HSEsol gives NiAlS2 (space group I-42d) a net magnetization of 0.2 Bohr magnetons per atom.
HISS gives TaCo3 (space group No. 139) a net magnetization of 1.0 Bohr magnetons per atom.
LDA gives MoVPt2Se8 (space group No. 3) a net magnetization of 0.0 Bohr magnetons per atom.
PBEsol predicts that the (1 0 1) face of CaLaCo4P4 (space group No. 123) (film 10.6 angstroms in thickness) has a net magnetization of 0.0 Bohr magnetons per atom.
HSE06 gives MnCo2Bi3S6 (space group C2/m) a net magnetization of 0.3 Bohr magnetons per atom.
PBEsol gives the (110) surface of YMnAu4 (space group P4/mmm) (7.5 Å film) a net magnetization of 0.7 Bohr magnetons per atom.
r2SCAN predicts that the (1 0 0) face of Sc5Co2In4 (space group No. 55) (film 3.7 angstroms in thickness) has a net magnetization of 0.2 Bohr magnetons per atom.
GAM predicts that the (1 0 0) face of PrPd2Si2 (space group No. 139) (film 4.1 angstroms in thickness) (remark: not the ground state) has a net magnetization of 0.5 Bohr magnetons per atom.
HSE06 predicts that the (10-10) face of Pd5Ni (space group No. 155) (film 5.4 angstroms in thickness) has a net magnetization of 0.5 Bohr magnetons per atom.
mBEEF gives EuPt2 (space group Fd-3m) a net magnetization of 2.4 Bohr magnetons per atom. As measured, it has a net moment of 2.33 μB/atom (by magnetisation measurements, on a single crystal).
HSE06 gives CoPtNi2 (space group No. 119) a net magnetization of 1.1 Bohr magnetons per atom.
rMGGAC predicts that a sheet of H2CoO2 (space group P-3m1) (2 layers) has a net magnetization of 0.6 Bohr magnetons per atom.
PBEsol predicts that a (100) slab of TaW4Mo4 (~10 Å thick, indexed on the ordered crystal's axes, outermost Mo replaced by Cr) has a net magnetization of 0.6 Bohr magnetons per atom.
PBEsol gives Mn12AlGa3 (space group No. 229) a net magnetization of 1.1 Bohr magnetons per atom.
HSE06 gives Ir6NiGa5 (space group No. 71) a net magnetization of 0.1 Bohr magnetons per atom.
HSE06+D3(BJ) predicts that a sheet of Hf3V2S10 (space group C2/m) (1 layer) has a net magnetization of 0.1 Bohr magnetons per atom.